NiCd$_4$ [Im$\bar{3}$m, #229] was studied in DFT-PBEsol (remark: doubtful), where its atomic volume equals 21.3 Å³ per atom.
Within HSEsol, Cu$_2$CdTiS$_4$ [I$\bar{4}$2m, #121] (-2.25% biaxial strain in the (110) plane, other dimensions held) is found to have a theoretical direct band gap of 1.892 eV.
Within DFT-PBEsol, an atomically thin sheet of WAsBr (+0.5% biaxial strain in its plane) is found to have a strain energy E$_s$ of 0.509 meV per atom and an average in-plane stress σ$_{2D}$ (+ tensile, − compressive) of 0.583 N/m.
cubic GeTe [Fm-3m] was studied in DFT-PBE, where its total density of states (TDOS) at E$_F$ equals 0.009 states/eV per atom.
Within DFT-PBEsol, ThReB$_4$ [Cmmm, #65] is found to have an atomic volume of 10.9 Å³ per atom.
Within HSE06@PBE, ordered Ge$_{0.5}$Si$_{0.5}$O$_2$ [Cmmm, #65] (+2% biaxial strain in the (001) plane) is found to have a theoretical band gap of 4.78 eV.
Si$_2$CN$_4$ [Aea2, #41] (-1.2% biaxial strain in the (001) plane) was studied in DFT-PBEsol, where its atomic volume equals 13.1 Å³ per atom.
Within HSE06@PBE, BaMgSe$_2$ [R$\bar{3}$m, #166] (at 6 GPa) is found to have a theoretical direct band gap of 3.137 eV.
Within DFT-PBEsol, HfZr3N4 [C2/m] (+2.4% uniaxial strain along [010]) is found to have a density of states N(E) averaged over approximately E$_F$ ± 0.2 eV of 0.314 states/eV per atom, a strain energy E$_s$ of 7.423 meV per atom and an applied uniaxial stress (σ > 0 for tension) of 8.504 GPa.
stishovite (SiO2) [P42/mnm] was studied in DFT-PBEsol, where its E$_{form}$ equals -2.81 eV atom⁻¹. When it is measured, the formation enthalpy is -874.4 kJ/mol (stishovite, 298 K).
Within DFT-PBE, RuCoNiSi$_6$ [Imm2, #44] (-1% biaxial strain in the (001) plane) is found to have an atomic volume of 13.6 Å³ per atom.
Within revTPSS, Ta3HfC2 [P63/mmc] is found to have a density of states N(E) averaged over approximately E$_F$ ± 0.4 eV of 0.579 states/eV per atom.
Within PBE+U, LiCrOF3 [P21] is found to have a lattice parameter along the a axis of 5.173 Å, a b lattice parameter of 5.065 Å, a cell length c of 5.996 Å and a β (conventional cell) of 115.2 degrees.
Within DFT-PBEsol, rhombohedral Sb (+1% uniaxial strain along [11-20], other dimensions held) (remark: doubtful) is found to have a density of states N(E) averaged over approximately E$_F$ ± 0.2 eV of 0.080 states/eV per atom.
wurtzite BeO (+3.6% biaxial strain in the (0001) plane, other dimensions held) was studied in SevenNet-l3i5+D3(BJ) (machine-learned potential), where its strain energy E$_s$ equals 27.82 meV per atom and its ⟨σ$_∥$⟩ (tension positive) equals 16.85 GPa.
CrMoO$_6$ [Pm, #6] was studied in rVV10 (remark: doubtful), where its electron band mass equals 1.40 mₑ.
Within AM05, ordered Si$_{0.5}$Ge$_{0.5}$ [P6$_3$/mmc, #194] (remark: doubtful: it includes the strain energy of another functional's geometry) is found to have a ΔE relative to R$\bar{3}$m of 263.1 meV per atom.
Within MS2, GeSi3 [Pmc21] (+2.25% shear strain between [001] and [100]) is found to have a strain energy E$_s$ of 1.775 meV per atom and a stress in shear of 1.183 GPa.
Within DFT (r2SCAN), ordered In$_{0.5}$Ga$_{0.5}$AlS$_3$ [P$\bar{3}$m1, #164] (remark: doubtful: it includes the strain energy of another functional's geometry) is found to have an E$_{form}$ of -0.86 eV atom⁻¹.
Within DFT-PBEsol, beta-Ca$_3$Al$_2$N$_4$ is found to have a harmonic average of the effective mass of holes over crystal directions of 0.778 mₑ.
SeMoO$_6$ [P4/mmm, #123] (at 2.5 GPa) was studied in PBE+U, where its atomic volume equals 13.1 Å³ per atom.
RhIrAl2 [Fm-3m] was studied in DFT-PBE, where its atomic volume equals 13.6 Å³ per atom.
Within SevenNet-l3i5 (machine-learned potential), zinc-blende BP is found to have a B$_0$ of 138 GPa. Experimentally, BP (F-43m) has a bulk modulus of 172 GPa.
BaCaLuAsO$_6$ [P4$_2$/mmc, #131] (+2% biaxial strain in the (001) plane) was studied in DFT-PBE, where its atomic volume equals 13.5 Å³ per atom.